DFT results

## SnSiO4 (Cmmm), (010) surface, 16.1 Å film
TPSS results
remark: doubtful: it includes the strain energy of another functional's geometry
surface energy: 1.22 J/m²

## ordered W0.25Mo0.75N (#164)
PET-MAD-S 1.6 (machine-learned potential) results
elastic constant C44: 165.1 GPa

## TaNbN2 (P-6m2), (11-20) surface, 4.4 Å film
DFT (LDA) results
work function: 4.26 eV

## rutile CrO2 (P42/mnm), Fe substituting for Cr, 12.5% Fe
DFT (r2SCAN) results
density of states within about 0.4 eV of the Fermi level: 0.264 states/eV per atom
spin polarisation near the Fermi level: 79.37 %
net spin moment of the cell: 15.98 μB
largest spin moment on one atom: 2.205 μB

## Cd2HgS3 (#119), neutral mercury-site vacancy (VHg), (001) biaxial strain ε = +1%, 30-atom cell, relative to the pure elements
DFT (r2SCAN) results
remark: doubtful: it includes the strain energy of another functional's geometry
formation energy: 2.97 eV

## NbVAsP (Imm2), (100) surface, 6.6 Å film
DFT (PBE) results
computed band gap: 0.00 eV

## Zn4TeSSe2 (Cm)
DFT (PBE) results
volume: 24.7 Å³ per atom

## AlCu (#166), platinum substituting for copper (PtCu), substitution level 1/16
DFT (PBEsol) results
density of states within about 0.4 eV of the Fermi level: 0.325 states/eV per atom

## InGaAl2Sb4(010) slab (#8), d_slab = 8.8 Å
LAK results
remark: doubtful: it includes the strain energy of another functional's geometry
surface energy: 0.54 J/m²

## ZrTe2 (P-3m1)
PBE+D3(BJ) results
formation energy: -0.89 eV per atom
experiment: formation enthalpy -294.1 kJ/mol (powder, 298.15 K, fluorine combustion calorimetry)

## WC-type NbN(11-20) slab (#187), d_slab = 8.8 Å
DFT (PBE) results
work function: 4.13 eV
experiment: NbN (phase not stated): work function 3.92 eV

## KAuF4 (I4/mcm), neutral F interstitial, 24-atom cell
PBE+D3(BJ) results
net spin moment of the cell: 1 μB
largest spin moment on one atom: 0.376 μB

## FePd(11-20) slab (#166), d_slab = 8.0 Å
DFT (PBEsol) results
surface energy: 2.02 J/m²

## spinel CdIn2O4, neutral cadmium-site vacancy (VCd), supercell size: 28 atoms, reference: pure elements
DFT (PBE) results
formation energy: 5.45 eV

## wurtzite MgO (P63mc), (10-10) surface, 8.6 Å film
DFT (PBEsol) results
surface energy: 1.40 J/m²
experiment: MgO (Fm-3m): mean surface energy 1.2 J/m² (298 K)

## BN, sulfur substituting for nitrogen (SN) in a sheet, substitution level 1/16
DFT (LDA) results
net spin moment of the cell: 1 μB
largest spin moment on one atom: 0.048 μB

## ordered RbCl0.5I0.5 (#123), selenium substituting for chlorine (SeCl), substitution level 1/8
DFT (LDA) results
net spin moment of the cell: 1 μB
largest spin moment on one atom: 0.714 μB

## ordered Ge0.5Si0.5O2 (#65)
PBE+D3 results
computed band gap: 2.34 eV

## Cu3CdAl8 (#65), neutral aluminum-site vacancy (VAl) (next to 6 Al, 1 Cd and 3 Cu), supercell size: 24 atoms, reference: pure elements
PBE+D4 results
remark: doubtful: it includes the strain energy of another functional's geometry
formation energy: 0.81 eV

## Sc2GaN3(110) slab (#139), d_slab = 6.6 Å
PET-OMAD-S (machine-learned potential) results
surface energy: 1.11 J/m²

## AgNiSn2(10-10) slab (#164), d_slab = 14.3 Å
DFT (PBE) results
work function: 4.23 eV

## W2Ag(001) slab (#69), d_slab = 6.9 Å
WC results
computed band gap: 0.00 eV

## LuScY2O6 (#8)
DFT (LDA) results
remark: doubtful: it includes the strain energy of another functional's geometry
formation energy: -3.84 eV per atom

## CrNiTe2 (Imm2)
DFT (PBE) results
density of states within about 0.2 eV of the Fermi level: 0.783 states/eV per atom
spin polarisation near the Fermi level: 10.27 %
largest spin moment on one atom: 3.089 μB